Simulation summary

formula, symmetry, system, method, remark, result, measured
ullmannite-type NiSbSe, -, -, r2SCAN, -, mean atomic volume 18.9 Å3/atom, volume 18.79 Å³/atom (diffraction)
MnSO3·H2O, "C2, monoclinic", -, r2SCAN+U, -, formation energy from the elements -1.46 eV/atom, -
Er2Mg3, "I4/mmm, tetragonal", spin-restricted, PBE, -, mean atomic volume 26.0 Å3/atom, -
La3PtSi6, Cmcm, -, r2SCAN, -, mean atomic volume 20.9 Å3/atom, -
MgMn2Ni4Al, "P4/mmm, tetragonal", -, r2SCAN, -, mean atomic volume 12.4 Å3/atom, -
LuAuTe2, "P3m1, trigonal", -, r2SCAN, -, crystal density 8.65 g/cm3; formation energy ΔEcp relative to the most competing phases 130 meV per atom; cohesive energy (E_coh) 3.95 eV/atom, -
SrGd2Fe2O7, "P4_2/mnm, tetragonal", -, r2SCAN+U, -, crystal density 6.92 g/cm3; formation energy ΔEcp relative to the most competing phases -9 meV per atom, -
ThAu2In, "Fm-3m, cubic", -, PBEsol, -, formation energy from the elements -0.64 eV/atom, -
Mo3N4S7Cl4, "P1, triclinic", spin-restricted, r2SCAN+rVV10, -, mean atomic volume 23.8 Å3/atom, -
LiEu2CuSb2, "Pmma, orthorhombic", -, r2SCAN, -, maximum on-site magnetic moment 6.91 Bohr magnetons; magnetization 1.07 T; spin polarization ratio at the Fermi energy (absolute value) 99 %; magnetic energy difference ΔE = E_other − EFM (lowest-energy other order) 8 meV per magnetic atom, -
B3O3N, "R3m, rhombohedral", -, PBE, -, crystal density 3.41 g/cm3; formation energy ΔEcp relative to the most competing phases 351 meV per atom; cohesive energy (E_coh) 6.47 eV/atom, -
Ba2BiH, "P4/nmm, tetragonal", -, r2SCAN, -, formation energy from the elements -1.03 eV/atom, -
claudetite (As2O3), P21/c, -, LDA, -, mean atomic volume 15.0 Å3/atom, volume 15.41 Å³/atom (diffraction)
Ac2O2Te, "I4/mmm, tetragonal", -, r2SCAN, -, crystal density 8.24 g/cm3; formation energy ΔEcp relative to the most competing phases -241 meV per atom; cohesive energy (E_coh) 6.28 eV/atom, -
TiMnIrPt, "F-43m, cubic", -, r2SCAN+rVV10, -, magnetic moment 1.26 μB per atom, -
GdAgTiO4, "Pnma, orthorhombic", -, r2SCAN+U, -, crystal density 5.93 g/cm3; formation energy ΔEcp relative to the most competing phases 99 meV per atom, -
BaCd(N3)4, "I-42m, tetragonal", -, r2SCAN, -, crystal density 2.07 g/cm3; formation energy ΔEcp relative to the most competing phases 298 meV per atom; cohesive energy (E_coh) 4.18 eV/atom, -
Na2PdH3, "Cmmm, orthorhombic", -, HSE06, -, theoretical band gap 2.22 eV, -
MgWTe2Cl2, "P3m1, trigonal", -, HSE06, -, theoretical band gap 1.38 eV, -
KNa2Au3Te3, "R-3c, rhombohedral", -, r2SCAN, -, mean atomic volume 30.1 Å3/atom, -
SrGeOsO5, "C2/c, monoclinic", -, r2SCAN, -, maximum on-site magnetic moment 0.61 Bohr magnetons; magnetization 0.00 T; magnetic energy difference ΔE = E_other − EFM (lowest-energy other order) -96.3 meV per magnetic atom, -
Cr5ReSi2, "P-4m2, tetragonal", -, r2SCAN, -, magnetic moment 0.00 μB per atom, -
CsK3Pd2H4, P4/mmm, -, r2SCAN, -, crystal density 3.44 g/cm3; formation energy ΔEcp relative to the most competing phases 19 meV per atom; cohesive energy (E_coh) 2.37 eV/atom, -
boron phosphate (BPO4), "P6_1, hexagonal", -, evGW0, -, theoretical band gap 11.02 eV, -
Sr2FeTaO6, I4/m, "double counting: following, kelvin: 600", PBEsol+DMFT at 600 K, -, "magnetic-ion character at the poorer band edge in DMFT, set to 0 if gapless or if a wide band determines the gap 6 %", -
"cubic iron(II,III) oxide", -, -, r2SCAN, -, magnetic moment 0.57 μB per atom, saturation moment per atom 0.57 μB (inverse spinel)
GePO2F5, "C2, monoclinic", -, "an optimally tuned hybrid (PBE-based, with a spin-orbit correction)", -, theoretical band gap indirectness (E_dir − Eg) from the optimally tuned hybrid 0.01 eV, -
RbNaSiF6, "F-43m, cubic", -, PBE, -, magnetic moment 0.00 μB per atom, -
CaSiAs2, I-42d, -, r2SCAN+rVV10, -, magnetic moment 0.00 μB per atom, -
Sr2YSbO6, "P2_1/c, monoclinic", -, r2SCANh, -, formation energy from the elements -2.95 eV/atom, -
(PCl3)(PIBr2Cl2), Cm, -, r2SCAN+D4, -, crystal density 2.50 g/cm3, -
Na2TlGdCl6, "R-3, rhombohedral", -, r2SCAN+rVV10, the crystal is unstable, ΔE_rxn for hydrolytic decomposition yielding HCl -0.70 eV per H₂O, -